Simulation summary

NaLi3(SO4)2 [P-3, No. 147]
functional: HSE06
magnetic moment per atom: 0.00 μ_B/atom

SmAl2Sn2 [P-3m1, No. 164]
functional: r2SCAN
remark: 4f levels left out
theoretical energy gap: 0.00 eV

NaVB2O6 [R-3]
functional: a learned potential, on a structure that the potential relaxed and DFT didn't
volume after relaxation with a machine-learning interatomic potential instead of DFT: 9.88 Å3/atom
formation energy from a machine-learning potential on its own relaxed structure without DFT relaxation: -2.410 eV per atom
energy relative to competing phases from a machine-learning potential, on a geometry optimized with the potential but not with DFT: 155 meV atom⁻¹

Lu2Pt2Sn [P4/mbm, No. 127]
functional: PBE
magnetic moment per atom: 0.00 μ_B/atom

Rb2K2PtSe5 [Pmma]
functional: r2SCAN+rVV10
magnetic moment per atom: 0.00 μ_B/atom

HgInAlTe4 [I-4, No. 82]
functional: HSE06+D3
theoretical smallest direct band-gap energy Eg,dir: 1.90 eV
ρ: 6.38 g/cm^3
formation energy ΔEcp relative to the most competing phases: -6 meV atom⁻¹

PtSiS [Pca2_1, No. 29]
functional: HSE06
theoretical smallest direct band-gap energy Eg,dir: 2.30 eV

MnV4O5 [C2/m, No. 12], transition: Néel
functional: r2SCAN linear response, mean field
linear-response MFA antiferromagnetic transition temperature T_N: 1037 K

Li4CdSn2S7 [Cc]
functional: r2SCAN
theoretical smallest direct band-gap energy Eg,dir: 2.64 eV
experiment: band gap 2.59 eV (monoclinic)

AlMoO3 [P6_3/mmc, No. 194]
functional: r2SCAN+U
heat of formation: -2.65 eV per atom

cubic barium zirconium oxide
functional: PBE
theoretical energy gap: 3.18 eV
experiment: band gap 4.97 eV (powder, 295 K, diffuse reflectance)

CsIrO4 [Pbcm, No. 57]
functional: r2SCAN
largest local moment: 0.38 Bohr magnetons
volume magnetization μ0M: 0.00 T
magnitude of the spin polarisation of the Fermi-level density of states: 0.0 %
ferromagnetic stabilization energy relative to the lowest competing magnetic order: -8 meV per magnetic atom

CeMgNi4 [F-43m, No. 216]
functional: r2SCAN
heat of formation: -0.33 eV per atom

Fe2O(AsO4) [Pnnm, No. 58]
functional: r2SCAN+U
maximum spin polarization of the current over all directions: 0.0 %
max. AM spin splitting: 0.00 eV
mean altermagnetic band splitting: 0.000 eV
energy by which the lowest altermagnetic ordering is favored over its best non-AM competitor: -23.9 meV per magnetic atom

KAgBi2O4 [P-1, No. 2]
functional: r2SCAN
atomic volume: 18.1 Å3/atom

Na2CrN2 [Ibam, No. 72]
functional: r2SCAN
atomic volume: 13.2 Å3/atom

SrMgVN3 [P2_1, No. 4]
functional: a learned potential, on a structure that the potential relaxed and DFT didn't
volume after relaxation with a machine-learning interatomic potential instead of DFT: 14.28 Å3/atom
formation energy from a machine-learning potential on its own relaxed structure without DFT relaxation: -1.040 eV per atom
energy relative to competing phases from a machine-learning potential, on a geometry optimized with the potential but not with DFT: 35 meV atom⁻¹

tetragonal potassium trifluoromanganate [I4/mcm, No. 140]
functional: r2SCAN+U
ρ: 3.42 g/cm^3
formation energy ΔEcp relative to the most competing phases: -23 meV atom⁻¹
experiment: KMnF3 (perovskite, Pm-3m): density 3.42 g/cm³

MnWO4 [Cc]
functional: r2SCAN+U
atomic volume: 11.8 Å3/atom
experiment: MnWO4 (P2/c): volume 11.53 Å³/atom (diffraction)

LuYMgHg [F-43m, No. 216]
functional: r2SCAN
bulk elastic modulus: 61 GPa

Cs3BiBr6 [I4/m]
functional: r2SCAN+rVV10
ρ: 4.11 g/cm^3
formation energy ΔEcp relative to the most competing phases: 62 meV atom⁻¹
cohesion energy: 2.95 eV per atom

KOsO3 [Fd-3m, No. 227]
functional: r2SCAN+rVV10
maximum spin polarization of the current over all directions: 0.0 %
max. AM spin splitting: 0.00 eV
mean altermagnetic band splitting: 0.000 eV
energy by which the lowest altermagnetic ordering is favored over its best non-AM competitor: -19.2 meV per magnetic atom

KBaPb6 [P-6m2]
functional: r2SCAN+rVV10
magnetic moment per atom: 0.00 μ_B/atom

Li3Y2AsP2 [R-3m]
functional: r2SCAN
ρ: 3.82 g/cm^3
formation energy ΔEcp relative to the most competing phases: 17 meV atom⁻¹
cohesion energy: 4.16 eV per atom

Ti2Be3Ge [R-3m, No. 166]
functional: r2SCAN
heat of formation: -0.38 eV per atom

Li2NiTiO4 [I4/mmm]
functional: r2SCAN+U
magnetic moment per atom: 0.00 μ_B/atom

CaCo2MnO6 [P6_3/m, No. 176]
functional: r2SCAN
theoretical energy gap: 1.84 eV

LaZn2Ga2 [P4/nmm]
functional: r2SCAN
magnetic moment per atom: 0.00 μ_B/atom

Li5Mn4O10 [P1, No. 1]
functional: r2SCAN+U
magnetic moment per atom: 0.00 μ_B/atom

Tl7Fe2O2Cl8 [I4/mmm, No. 139]
functional: PBEsol
ρ: 6.80 g/cm^3
density of states at the Fermi level: 0.23 per eV per atom

GdHg2 [P6/mmm, No. 191]
functional: r2SCAN
heat of formation: -0.49 eV per atom

ErCoO3 [Pnma]
functional: r2SCAN
atomic volume: 10.0 Å3/atom
experiment: volume 10.20 Å³/atom (diffraction)